| Crystal | Symmetry | System | expt. | Theory | Remark | Result |
|---|---|---|---|---|---|---|
| CuV5O12 | C2/m | - | - | r2SCAN+U | - | maximum atomic magnetic moment μ_max 0.83 Bohr magnetons; magnetization 0.25 T; E(lowest non-FM order) − E(FM) 2 meV per magnetic atom |
| 1T-PtSe2 | - | scheme: MBD-FI, parts: layers | - | HSE06+TS | - | E_exf (HSE06+TS) 21.3 meV/Å² |
| CaRh6GeSb3 | P-6m2 | - | - | r2SCAN meta-GGA | - | volume per atom 17.4 Å^3/atom |
| LiSr4B3N6 | Im-3m | (110)-oriented surface | - | r2SCAN meta-GGA | may be polar | surface energy 1.30 J/m² |
| Cs2CaCl4 | I4/mmm | - | - | r2SCAN meta-GGA | - | volumetric mass density 2.97 g/cm^3; formation energy with respect to competing phases 0 meV per atom; cohesive energy per atom 3.76 eV per atom |
| Sr2GaTaO6 | I4/m | - | - | HSE06 hybrid DFT | - | calculated smallest direct gap 5.74 eV; volumetric mass density 7.08 g/cm^3; formation energy with respect to competing phases -16 meV per atom |
| W2Si | Fddd | - | - | r2SCAN meta-GGA | - | H2O adsorption energy (r2SCAN) -1.07 eV; NH3 adsorption energy (r2SCAN) -1.58 eV; r2SCAN adsorption energy difference (H2O minus NH3) 0.503 eV |
| K2CuAs | Cmcm | - | - | r2SCAN meta-GGA | - | volumetric mass density 3.24 g/cm^3; cohesive energy per atom 2.57 eV per atom |
| BaSi | Cmcm | nonmagnetic calculation | BaSi (Cmcm): volume 30.97 Å³/atom (diffraction) | r2SCAN meta-GGA | - | volume per atom 31.6 Å^3/atom |
| RhSi2O(PO4)3 | P321 | - | - | r2SCAN meta-GGA | - | heat of formation -2.34 eV per atom |
| Nb2Ni3Ga | P63/mmc | (10-13)-oriented surface | - | r2SCAN meta-GGA | - | surface energy 2.36 J/m² |
| B1 PbS | - | Cl_i defect | - | r2SCAN+rVV10, against HSE06's band edges | - | donor depth below Ec 0.33 eV; acceptor charge transition level referenced to the VBM 0.48 eV; trap depth of the deepest defect level, relative to the nearest band edge 0.33 eV |